## orthorhombic SiS2 (space group Ibam), -4.5% biaxial strain in the (010) plane, other dimensions held
rev-vdW-DF2 results
remark: doubtful: it relaxed to a cell whose proportions differ from the given one's by over 8%
energy at which optical absorption first reaches 10 per micrometre: 3.732 eV
optical reflectivity at a wavelength of 589 nm: 18.42 %
n(589 nm): 2.504
optical extinction coefficient at a wavelength of 589 nm: 0.000
n(193 nm): 2.735
optical extinction coefficient at a wavelength of 193 nm: 1.839

## TaTiPb2O6 (space group P4/mmm)
DFT-PBEsol results
density of states within about 0.2 eV of the Fermi energy: 0.300 states/eV per atom
electron spin polarization in an energy window around E_F: 16.08 %
maximum local spin moment: 0.341 μ_B

## Sn2Ni3Co (space group P-3m1), -3.6% biaxial (0001) strain at constant perpendicular cell length
DFT-HSE06 results
calculated energy gap: 0.00 eV

## USiS (space group P4/nmm), under biaxial strain of +1.6% in the (001) plane
DFT-r2SCAN results
density of states within about 0.2 eV of the Fermi energy: 0.971 states/eV per atom
electron spin polarization in an energy window around E_F: 82.03 %
maximum local spin moment: 2.228 μ_B

## Sr2HfNiO6 (space group P4/mmm), P4/mmm order with 33% unlike pairs
DFT-r2SCAN results
remark: doubtful
energy relative to the ordered Fm-3m structure: 57.38 meV/atom

## C28H30O2S2 (space group P-1), pressure: 1.5 GPa
rVV10 results
remark: doubtful: the cell isn't fully relaxed
lowest optical phonon frequency at Γ (imaginary shown as negative): 45.22 1/cm

## Cd3In2Al (space group Cmmm), -3.6% biaxial strain in the (001) plane
DFT-HSE06 results
calculated energy gap: 0.00 eV

## Mo2IrPt5 (space group Amm2), +2% biaxial strain in the (001) plane
DFT-PBEsol results
V/N: 15.2 Å³/atom

## In3Ti2Hf3 (space group Immm), strained +1.2% in shear between [001] and [100]
DFT-PBEsol results
density of states within about 0.2 eV of the Fermi energy: 0.810 states/eV per atom
strain energy E_s: 0.677 meV/atom
stress in shear: 0.909 GPa

## TlCs3F4 (space group R3m)
SevenNet-l3i5 (machine-learned potential) results
V/N: 28.5 Å³/atom

## ZnLiRu2Sc8 (space group I4/mmm)
DFT-PBEsol results
V/N: 19.7 Å³/atom

## BaSrYNbO6 (space group I-4)
DFT-r2SCAN results
remark: doubtful
conduction-band effective mass: 0.91 m_0

## PtNiMg4S8 (space group C2/m), [100] axis strained uniaxially by -1.6%
DFT-PBEsol results
remark: doubtful: the average over energy may be far from the value at the Fermi level itself, and can even change the other way
density of states within about 0.4 eV of the Fermi energy: 0.382 states/eV per atom

## Hg2ZnMgSeTe3 (space group Amm2)
PET-OMat-S (machine-learned potential) results
G_VRH: 15.37 GPa
Young's modulus (Voigt–Reuss–Hill average): 40.52 GPa
maximum zone-centre vibrational frequency of the computational cell: 257.2 1/cm
energy relative to the ordered Pmm2 structure: 2.744 meV/atom
ν_H: 0.318
speed of sound (longitudinal, polycrystalline): 3.077 km/s

## Ga2AgSc2 (space group P4/mbm)
SevenNet-l3i5 (machine-learned potential) results
lowest optical phonon frequency at Γ (imaginary shown as negative): 51.03 1/cm

## NbY6Se12 (space group R-3), under biaxial strain of -3% in the (0001) plane
WC results
density of states within about 0.4 eV of the Fermi energy: 0.418 states/eV per atom

## V2Mo3ZrN6 (space group P3m1)
PBEsol+DMFT results
largest screened d-shell local moment in the paramagnetic phase: 0.369 μ_B
maximum short-time (τ = 0) d-shell moment: 1.755 μ_B
mass enhancement factor: 1.308

## Ba2AgSbO6 (space group I4/m)
DFT-HSE06 results
heat of formation: -1.67 eV per atom

## PdLa2 (space group Pnma)
BLYP results
remark: doubtful: it includes the strain energy of another functional's geometry
heat of formation: -0.58 eV per atom

## SrGeSb2O8 (space group C2/m)
DFT-PBEsol results
Debye temperature (elastic): 329.3 K

## Zn6STe5 (space group P3m1)
DFT-r2SCAN results
heat of formation: -0.59 eV per atom

## ZrCo7 (space group Fm-3m), on the lattice of ZrIr7
DFT-r2SCAN results
magnetic moment: 1.39 μ_B/atom

## Si3NbC2N2 (space group R3m)
RPA@r2SCAN results
heat of formation: -0.08 eV per atom

## MgLu2SiO6 (space group R-3)
TASK results
remark: doubtful
harmonic average of the effective mass of holes over crystal directions: 0.904 m_0

## In4SrGe3 (space group P4/mmm)
MS-PBEl results
V/N: 26.1 Å³/atom

## BaAgPO4 (space group P-42c)
DFT-HSE06 results
optical reflectivity at a wavelength of 589 nm: 5.010 %
n(589 nm): 1.577
optical extinction coefficient at a wavelength of 589 nm: 0.000
n(193 nm): 1.730
optical extinction coefficient at a wavelength of 193 nm: 0.131

## MgCd2Zn3Te6 (space group Pmm2)
SCAN+rVV10 results
calculated energy gap: 1.34 eV

## Mg4Rb2Cs2Sb3As (space group I4mm), in the unit cell of Cs2K2Mg4Sb3As
DFT-HSE06 results
calculated minimum vertical band gap: 1.738 eV
harmonic average of the effective mass of holes over crystal directions: 0.514 m_0
G_VRH: 13.45 GPa
Young's modulus (Voigt–Reuss–Hill average): 33.34 GPa
elastic modulus C11: 54.52 GPa
elastic modulus C12: 7.93 GPa

## Mn3BeTe4 (space group P-4m2), [110] axis strained uniaxially by +1.5%
PBEsol+DMFT results
largest screened d-shell local moment in the paramagnetic phase: 4.800 μ_B
maximum short-time (τ = 0) d-shell moment: 4.821 μ_B

## A15 vanadium-gallium (space group Pm-3n), ferromagnetic (111) planes stacked antiferromagnetically
DFT-PBEsol results
remark: doubtful
magnetic moment: 0.00 μ_B/atom

## β-cristobalite silicon dioxide (space group Fd-3m)
HSEsol results
calculated minimum vertical band gap: 7.230 eV
expt.: SiO2 (P42/mnm): optical gap 8.75 eV (single crystal, 290 K, optical absorption threshold)

## Mg4CdHgS6 (space group P1)
GW (G0W0 from r2SCAN) results
calculated energy gap: 3.61 eV